formula; symmetry; system; theory; remark; result; lab value
cesium (Cs); Im-3m; under biaxial strain of -1.5% in the (111) plane; DFT (PBEsol); -; mean atomic volume 106.7 Å^3/atom; unstrained Cs (Im-3m): volume = 111.66 Å³/atom (78 K, diffraction)
Rb4HCl3; P4/mmm; -; r2SCAN meta-GGA; -; computed lowest direct bandgap 4.005 eV; -
Ta3CN2; C2/m; uniaxially strained by -1% along [100]; PET-OMAD-S (machine-learned potential); -; "E_strained − E_unstrained 1.399 meV atom⁻¹; uniaxial normal stress (compression negative) -4.218 GPa"; -
KNaLi2Se2; P4mm; +2% biaxial strain in the (001) plane; PBE+D3(BJ); -; mean atomic volume 21.8 Å^3/atom; -
Ti2AgLaO6; P4/mmm; -; MACE-MPA-0+D3(BJ) (machine-learned potential); -; mean atomic volume 11.8 Å^3/atom; -
WNbS2Se2; -; atomically thin sheet; GFN1-xTB (tight binding); -; DOS near EF (about ±0.2 eV) 0.702 states/eV per atom; -
ordered W0.5Mo0.5O3; P21/m; -; r²SCAN+rVV10; -; CBM effective mass 0.62 m₀; -
SnPbSr2O6; Fm-3m; in the unit cell of Sr2RuSnO6; DFT-LDA; -; computed band gap 0.42 eV; -
Nb2TiS4Se2; P-3m1; -; AM05; -; DOS near EF (about ±0.2 eV) 0.488 states/eV per atom; -
InGaPAs; Pmn21; -2% biaxial strain in the (001) plane; DFT (PBE); -; CBM effective mass 0.03 m₀; -
Heusler InNi2Mg; -; under biaxial strain of +0.75% in the (001) plane; DFT (PBEsol); -; "Fermi-level density of states 0.602 states/eV per atom; ⟨vF⟩ 5.839 10⁵ m/s"; -
WTiO5; Pm; -; PET-OMat-S (machine-learned potential); without LO-TO splitting; ω_max(Γ) 805 cm^-1; -
RhCo; P-6m2; -; DFT (PBEsol); -; "DOS near EF (about ±0.2 eV) 1.170 states/eV per atom; ⟨vF⟩ 3.426 10⁵ m/s; spin polarization around the Fermi energy -13.13 %; largest single-site spin moment (m_max) 1.925 μ_B"; -
Sn3La2SrO9; P-3m1; under 2.5 GPa; DFT (PBEsol); -; mean atomic volume 14.1 Å^3/atom; -
ordered PbHf0.5Ti0.5O3; Fm-3m; -; r2SCAN meta-GGA; -; formation energy per atom -2.70 eV/atom; -
face-centered cubic iridium; -; -; r²SCAN+rVV10; -; mean atomic volume 14.2 Å^3/atom; volume = 14.15 Å³/atom (diffraction)
InGa2P3; P3m1; -; DFT (PBEsol); -; harmonic average of the effective mass of holes over crystal directions 0.194 m₀; -
Cu3Te2Se; P-6m2; -; DFT (PBEsol); -; mean atomic volume 22.7 Å^3/atom; -
MoNbCN; R3m; -; optB88-vdW; -; "DOS near EF (about ±0.2 eV) 0.400 states/eV per atom; ⟨vF⟩ 5.114 10⁵ m/s"; -
ordered In0.5Ga1.5O3; Cm; uniaxially strained by -1% along [100]; vdW-DF2; -; CBM effective mass 0.16 m₀; -
AuCoTi2P2; Pmn21; -; PW91; -; computed band gap 0.00 eV; -
CuCsRbBr4; I-4m2; -; DFT (PBEsol); without LO-TO splitting; ω_max(Γ) 232 cm^-1; -
ZrSi3O8; Fmm2; -; CHGNet 0.3.0 (machine-learned potential); -; mean atomic volume 20.9 Å^3/atom; -
double perovskite Ba2ScTaO6; Fm-3m; -; MACE-MPA-0 (machine-learned potential); -; mean atomic volume 14.4 Å^3/atom; -
Ge2Si5C5; P3m1; -; rev-vdW-DF2; -; DOS near EF (about ±0.4 eV) 0.213 states/eV per atom; -
BiAsSTe2; -; sheet; HSE06@PBE; -; computed lowest direct bandgap 1.551 eV; -
ordered GaTe0.25Se0.25S0.5; -; atomically thin sheet; DFT-LDA; -; CBM effective mass 0.21 m₀; -
ZnK4CSe; R3m; under biaxial strain of -1% in the (0001) plane; PET-OMat-S (machine-learned potential); -; "E_strained − E_unstrained 0.742 meV atom⁻¹; mean in-plane stress σ∥ (positive = tensile) -0.369 GPa"; -
Os2RbSe6; Fd-3m; -; DFT (PBE); -; formation energy per atom -0.01 eV/atom; -
ordered Mo0.5W0.5Se2; P-6m2; -; PBE+D3(BJ); -; mean atomic volume 19.8 Å^3/atom; -
vaterite calcium carbonate (Ama2 model); -; under biaxial strain of +2% in the (001) plane; PET-OMat-S (machine-learned potential); -; mean atomic volume 13.1 Å^3/atom; unstrained CaCO3 (Ama2): volume = 12.22 Å³/atom (diffraction)
NiCoGeSi; Pm; under biaxial strain of +1% in the (001) plane; LAK; -; DOS near EF (about ±0.4 eV) 0.306 states/eV per atom; -